ordered Ba<sub>0.5</sub>Ca<sub>0.5</sub>Te (space group #166) / hybrid DFT (HSE06) / calculated lowest direct bandgap 2.94 eV
Na3 Sm2 Tl4 (space group #139) / DFT (r2SCAN) / mass per unit volume 7.84 g/cm³ / formation energy with respect to competing phases 34 meV atom⁻¹ / electronic density of states at the Fermi level N(E<sub>F</sub>) 0.48 per eV per atom
Se1 Th1 (space group #194) / DFT (r2SCAN) / mass per unit volume 9.76 g/cm³ / cohesive energy 5.90 eV per atom / electronic density of states at the Fermi level N(E<sub>F</sub>) 0.714 per eV per atom; vs experiment: Se1 Th1 (NaCl type, Fm-3m): density 10.2 g/cm³ (X-ray density, X-ray diffraction)
Ag1 Na2 O4 Ta1 (space group #13) / DFT (r2SCAN) / ΔH<sub>f</sub> -2.15 eV per atom
Cs2 Pd1 Se2 (space group #36) / r2SCAN+rVV10 / mass per unit volume 5.37 g/cm³ / formation energy with respect to competing phases 34 meV atom⁻¹ / cohesive energy 3.32 eV per atom
Ag1 Li2 Sn2 (space group #141) / DFT (r2SCAN) / flat-surface solar absorptance 28 % / LSPR quality factor −ε′/ε″ (λ = 633 nm) 0.70 / reflectance at 633 nm 71 % / light transmittance τ<sub>v</sub> of a layer of thickness 10 nm under daylight illumination 24 % / difference in %R between polarizations (λ = 633 nm) 13 points / ω<sub>p</sub>,mid/ω<sub>p</sub>,max (principal values) 1
Mg2 Pd1 (space group #139) / DFT (r2SCAN) / volume 17.8 A^3/atom
NbSe2Cl2 (space group C2/m) / r2SCAN+rVV10 / mass per unit volume 4.57 g/cm³ / cohesive energy 4.12 eV per atom
tetradymite-type Sb<sub>2</sub>Te<sub>2</sub>Se / rev-vdW-DF2 / ΔH<sub>f</sub> -0.18 eV per atom
inverse Heusler Fe<sub>2</sub>NiSi / DFT (r2SCAN) / mass per unit volume 7.41 g/cm³ / formation energy with respect to competing phases 13 meV atom⁻¹ / cohesive energy 4.97 eV per atom / electronic density of states at the Fermi level N(E<sub>F</sub>) 0.43 per eV per atom
Ni1 P3 Rh1 S1 (space group #7) / hybrid DFT (HSE06) / calculated lowest direct bandgap 0.93 eV
Ca2ScP2F (space group P-3m1) / DFT (r2SCAN) / volume 20.0 A^3/atom
Cl1 S3 Zr2 (space group #156) / rev-vdW-DF2 / magnetic moment 0.00 μB/atom
F1 O2 V1 (space group #9) / DFT (r2SCAN) / clamped-ion dielectric permittivity ε(∞) 4.77 / lowest optical phonon frequency at Γ 72 cm⁻¹ / highest Γ-point phonon frequency including LO–TO splitting 1054 cm⁻¹ / maximum principal value of the vanadium Born effective charge tensor 7.52 e / maximum principal refractive index n<sub>max</sub> 2.45
B2 O6 Sn1 Zr1 (space group #148) / DD-r2SCANH with spin-orbit coupling / calculated bandgap 5.41 eV
MoPt (space group Pmma) / DFT (r2SCAN) / volume 15.1 A^3/atom
Ni1 O3 Ra1 (space group #194), temperature: 300 / r2SCAN+U / phonon thermal conductivity κ<sub>ph</sub> in the direction where it is highest, from the Boltzmann equation with r2SCAN+U at 300 K 58.12 W/mK / lattice thermal conductivity κ<sub>l</sub> along the lowest-conductivity direction, calculated with r²SCAN+U at 300 K 3.36 W/mK / r2SCAN+U anisotropy ratio (max/min) of the lattice thermal conductivity at 300 K 17.3 / average κ<sub>L</sub> at 300 K without isotope scattering (r2SCAN+U, phonon BTE) 23.15 W/mK / r2SCAN+U average phonon linewidth-to-frequency ratio at 300 K 1.3 % / off-diagonal share of the phonon thermal conductivity at 300 K in an r2SCAN+U BTE calculation 1 %
As1 Se2 Tl1 (space group #166) / r2SCAN+rVV10 / ΔH<sub>f</sub> -0.24 eV per atom
O3 Sb2 (space group #56) / DFT (r2SCAN) / electron density-of-states effective mass 0.87 m0 / electron effective mass in the lightest direction 0.54 m0 / heaviest principal electron mass 0.64 m0 / energy of the next band above the CBM at the same k-point, relative to the CBM 0.00 eV / density of states effective mass of holes m<sub>dh</sub> 1.19 m0 / m<sub>h</sub>* along the lightest direction 0.94 m0
Ge2 Tl1 Y2 (space group #127) / r2SCAN, from the optical spectrum / plasma frequency of the Drude term 3.90 eV
Hf1 Sb1 Te1 (space group #71) / DFT (r2SCAN) / mass per unit volume 9.31 g/cm³ / formation energy with respect to competing phases -2 meV atom⁻¹ / cohesive energy 4.46 eV per atom / electronic density of states at the Fermi level N(E<sub>F</sub>) 0.16 per eV per atom
Rh3 Sn2 (space group #187) / DFT (r2SCAN) / mass per unit volume 10.15 g/cm³ / cohesive energy 4.85 eV per atom / electronic density of states at the Fermi level N(E<sub>F</sub>) 0.835 per eV per atom
chalcopyrite ZnGeAs<sub>2</sub>, start: r²SCAN / G0W0@r2SCAN / smallest direct quasiparticle gap from G0W0 on top of r2SCAN 1.12 eV / offset of the smallest direct gap above the band gap in G0W0 starting from r2SCAN 0.00 eV; vs experiment: band gap 1.15 eV
Na1 O3 Rb1 Si1 (space group #7) / DFT (PBEsol) / magnetic moment 0.00 μB/atom
Al1 Lu1 O6 Te1 (space group #149) / DFT (r2SCAN) / calculated bandgap 4.15 eV
Lu1 Pt1 (space group #221) / DFT (r2SCAN) / mass per unit volume 15.57 g/cm³ / formation energy with respect to competing phases 46 meV atom⁻¹ / cohesive energy 6.34 eV per atom / electronic density of states at the Fermi level N(E<sub>F</sub>) 0.48 per eV per atom
NiCuZn (space group Pmm2) / DFT (r2SCAN) / calculated bandgap 0.00 eV
As6 Mg7 Sr2 (space group #10) / r2SCAN+rVV10 / magnetic moment 0.00 μB/atom
Cu2 Rb1 S4 Ta1 (space group #40) / r2SCAN with independent particles and HSE06's gap, at long wavelengths / IPA birefringence Δn(0) in the static limit 0.111 / long-wavelength refractive index (IPA) 2.26
H1 Pd3 Y1 (space group #194) / DFT (r2SCAN) / mass per unit volume 9.35 g/cm³ / formation energy with respect to competing phases -25 meV atom⁻¹ / cohesive energy 4.51 eV per atom / electronic density of states at the Fermi level N(E<sub>F</sub>) 0.20 per eV per atom
NaLaSnI3Br3 (space group P3) / r2SCAN+rVV10 / volume 37.9 A^3/atom
Mg1 N1 O1 Ta1 (space group #186) / DFT (r2SCAN) / calculated lowest direct bandgap 1.88 eV